First-principles data

trigonal AuCu₂ (space group P-3m1), uniaxial [0001] strain of -3%
functional: PW91+SOC
D(E) averaged from about 0.2 eV below to about 0.2 eV above E_F: 0.284 states/eV per atom
mean magnitude of the group velocity on the Fermi surface: 10.50 10⁵ m/s

B2 RuAl (space group Pm-3m)
functional: DFT (PBE)
remark: without LO-TO splitting
ω_max(Γ): 310 1/cm

trigonal Ru₂Ir₅Co₅ (space group P3m1), under biaxial strain of +2% in the (10-10) plane
functional: DFT (PBEsol)
net magnetization: 0.65 μB per atom

rhombohedral PtNi₃Si₄ (space group R3)
functional: r2SCAN meta-GGA
D(E) averaged from about 0.2 eV below to about 0.2 eV above E_F: 0.357 states/eV per atom

TiNbRh4Al2 (space group Pmm2)
functional: PET-OMat-S (machine-learned potential)
remark: without LO-TO splitting
ω_max(Γ): 354 1/cm

trigonal NbWSe₄ (space group P-3m1), under biaxial strain of -2.4% in the (0001) plane
functional: rev-vdW-DF2
cell volume per atom: 20.5 Å3/atom

trigonal GaIn₅P₃As₃ (space group P3m1)
functional: DFT (PBEsol)
bulk modulus B_0: 62 GPa

orthorhombic MgCdZn₂Se₄ (space group Amm2)
functional: SevenNet-l3i5 (machine-learned potential)
remark: without LO-TO splitting
ω_max(Γ): 277 1/cm

tetragonal TlGaBi₂ (space group P4/mmm)
functional: PBE+SOC
D(E) averaged from about 0.2 eV below to about 0.2 eV above E_F: 0.516 states/eV per atom

C15 Laves phase BaPd₂ (space group Fd-3m), under biaxial strain of +1.6% in the (001) plane
functional: RPBE
remark: doubtful
D(E) averaged from about 0.2 eV below to about 0.2 eV above E_F: 0.254 states/eV per atom

orthorhombic Ga₃Al₂N₅ (space group Imm2)
functional: PBE+D3+SOC
remark: doubtful
hole conductivity effective mass (directional harmonic mean): 0.538 m₀

tetragonal PbF₄ (space group I4/mmm)
functional: DFT-LDA
cell volume per atom: 13.2 Å3/atom
measured: volume 14.48 Å³/atom (diffraction)

orthorhombic LiGe₃P₃ (space group Pmc2₁)
functional: DFT (PBEsol)
hole conductivity effective mass (directional harmonic mean): 0.356 m₀

hexagonal VMoS₂Se₂ (space group P-6m2)
functional: r2SCAN+rVV10
maximum spin magnetic moment on a single atom: 1.077 μB

trigonal WReS₄ (space group P-3m1)
functional: PBE+D3(BJ)
density: 8.073 g/cm3
average nearest-neighbor distance: 2.399 Å
length of lattice vector a: 3.144 Å
lattice parameter c: 23.95 Å
mean distance between the tungsten site and the 6 closest atoms: 2.407 Å

trigonal LuCuSbI (space group P3m1)
functional: PET-OMat-S+D3(BJ) (machine-learned potential)
elastic constant C11: 39.05 GPa
elastic constant C12: 36.39 GPa
elastic constant C13: 27.37 GPa
elastic constant C33: 46.96 GPa
elastic constant C44: -7.64 GPa

trigonal YNaOS (space group P3m1)
functional: DFT (PBEsol)
cell volume per atom: 24.9 Å3/atom

TaNb2P3 (space group C2)
functional: PET-OMAD-S (machine-learned potential)
remark: without LO-TO splitting
ω_max(Γ): 396 1/cm

monoclinic La₃Al₃N₂O₆ (space group Cm), uniaxial [001] strain of +2.4%
functional: r2SCAN+D3(BJ)
remark: doubtful
hole conductivity effective mass (directional harmonic mean): 4.161 m₀

tetragonal PbCr₂SiO₆ (space group P4mm)
functional: rev-vdW-DF2
calculated VBM–CBM gap: 0.00 eV

trigonal MgZnO₂ (space group P3m1)
functional: DFT (PBE)
calculated lowest direct band-gap energy E_dir: 1.717 eV
measured: MgZnO2 (alloy, P63mc): band gap 4.5 eV (film)

orthorhombic WMo₃S₈ (space group Pmm2), (010) biaxial strain, ε_∥ = +3%, ε_⊥ = 0
functional: PBE+D3(BJ)
strain energy: 25.89 meV per atom
average in-plane normal stress (+ tensile, − compressive): 7.764 GPa

tetragonal SrAl₂NbO₆ (space group I-42m)
functional: LAK
remark: doubtful: it includes the strain energy of another functional's geometry
heat of formation: -2.95 eV atom⁻¹

monoclinic HfZrS₂Se₂ (space group Pm), uniaxial strain ∥ [010]: +2.4%, transverse dimensions constant
functional: PBE+D3(BJ)
average nearest-neighbor distance: 2.585 Å
shortest bond length from Zr to its first coordination sphere: 2.555 Å
largest Zr–ligand distance in the first coordination shell: 2.707 Å

rhombohedral PbSnCTe (space group R3m), uniaxial [11-20] strain of +1%
functional: rev-vdW-DF2
length of lattice vector a: 3.509 Å
lattice parameter c: 28.11 Å
density: 7.673 g/cm3
average nearest-neighbor distance: 2.399 Å
shortest bond length from Pb to its first coordination sphere: 2.408 Å
largest Pb–ligand distance in the first coordination shell: 2.408 Å

hexagonal WVS₂Te₂ (space group P-6m2), at the lattice parameters of WMoS₂Te₂
functional: r2SCAN meta-GGA
D(E) averaged from about 0.2 eV below to about 0.2 eV above E_F: 0.237 states/eV per atom
spin polarization near E_F: -80.13 %
maximum spin magnetic moment on a single atom: 0.966 μB

rhombohedral Li₄NCl (space group R-3m)
functional: HSE06@PBE
calculated lowest direct band-gap energy E_dir: 3.091 eV

orthorhombic HfZrF₈ (space group C222)
functional: DFT-LDA
calculated lowest direct band-gap energy E_dir: 5.730 eV

In2TeSe (space group R3m), -1.5% biaxial strain in the (0001) plane
functional: PBE+D3(BJ)
cell volume per atom: 31.5 Å3/atom

Ge2Au2Te5 (space group P-3m1), -2.4% uniaxial strain along [1-100]
functional: rev-vdW-DF2
average lateral strain: 0.867 %

monoclinic Ge₄SSe₃ (space group Pm), under biaxial strain of +2% in the (001) plane
functional: GLLB-SC
remark: doubtful
electron band mass: 0.28 m₀

trigonal Hf₂ZrVS₈ (space group P-3m1)
functional: HSE06 hybrid DFT
net magnetization: 0.08 μB per atom